{"formula": "Cr6CdGe", "sg": "Pm-3, No. 200", "case": "-0.8% biaxial strain in the (001) plane", "xc": "DFT (PBEsol)", "volume [Å³ per atom]": 12.3}
{"formula": "hexagonal close-packed Os", "case": "+2% uniaxial strain along [11-20], other dimensions held", "xc": "DFT (PBE)", "density of states within about 0.2 eV of the Fermi level [states/eV per atom]": 0.588, "mean Fermi velocity [10⁵ m/s]": 7.795}
{"formula": "MnGeO3 ilmenite", "case": "+1% uniaxial strain along [0001]", "xc": "DFT (PBEsol)", "mean transverse strain [%]": -0.247}
{"formula": "OsSbS", "sg": "P21/c, No. 14", "case": "+4.5% uniaxial strain along [100], other dimensions held", "xc": "revTPSS", "calculated smallest direct gap [eV]": 1.126, "experimental value": "unstrained OsSbS (P21/c): band gap 1.2 eV (powder, 300 K, handbook value)"}